Calculated properties

According to WC, ordered W0.5Mo0.5N in P-3m1, no. 164 (-2% (0001) biaxial strain) has a DOS within ~0.2 eV of EF of 0.435 states/eV per atom and an average band velocity magnitude at EF of 7.511 10⁵ m/s. At the GGA-PBE level, InGaS3 in C2/m, no. 12 (+1% (100) biaxial strain) shows an electron band mass of 0.11 m_e. At the DFT-LDA level, AlYO3 in P3m1, no. 156 shows a lowest zone-centre optic mode frequency (negative when imaginary) of 146.8 cm^-1, a mean clamped-ion dielectric constant of 4.112, a directionally averaged long-wavelength refractive index of 2.028 and an optical birefringence (extraordinary minus ordinary) of -0.079. Measurements on AlYO3 (Pnma) find a refractive index of 1.95 (single crystal, at 370 nm, Ce-activated) and a size of the birefringence of 0.017 (single crystal, at 589 nm). Measurements on AlYO3 (orthorhombic distorted perovskite (Pbnm), Pnma) find an electronic permittivity of 3.7 (single crystal, along c, 300 K, spectroscopic ellipsometry). According to rSCAN, antifluorite lithium telluride (ε_[001] = +2.25%, uniaxial) has a volume per atom of 23 Å^3/atom. Measurements on unstrained Li2Te (Fm-3m) find a volume of 22.93 Å³/atom (diffraction). According to GGA-PBEsol, Pb4SnTe5 in C2/m, no. 12 (+1% (100) biaxial strain) has an E(ε) − E(0) of 1.419 meV per atom and a mean in-plane stress (negative in compression) of 0.701 GPa. According to PET-MAD-S 1.6 (machine-learned potential), cubic perovskite RbMgF3 in Pm-3m has a volume per atom of 13 Å^3/atom. According to rigid-ion Morse (force field), ordered Sn0.5Ge0.5O2 in Cmmm, no. 65 (+1% (001) biaxial strain) (remark: without LO-TO splitting) has an ω_max(Γ) of 894 cm^-1. According to PET-OMat-S (machine-learned potential), KPb2Br5 in I4/mcm, no. 140 has a bulk modulus B0 of 13 GPa. According to DFT-LDA, ScInAl2As4 in P3m1, no. 156 (+0.75% (0001) biaxial strain) has an electron band mass of 0.87 m_e. According to PBE0, ordered Cs0.5Rb0.5Cl in P-3m1, no. 164 has a computed Eg (direct) of 6.984 eV. According to MACE-MPA-0 (machine-learned potential), ordered Mg0.2Hg0.8S in I-4m2, no. 119 has a Hill-averaged shear modulus GH of 15.64 GPa, an E_Hill of 42.41 GPa, a C11 of 76.73 GPa, a C12 of 27.63 GPa, a C13 of 43.58 GPa and a C33 of 58.80 GPa. According to GGA-PBE, CuGaSTe in I2_12_12_1, no. 24 has a formation energy of -0.4 eV/atom.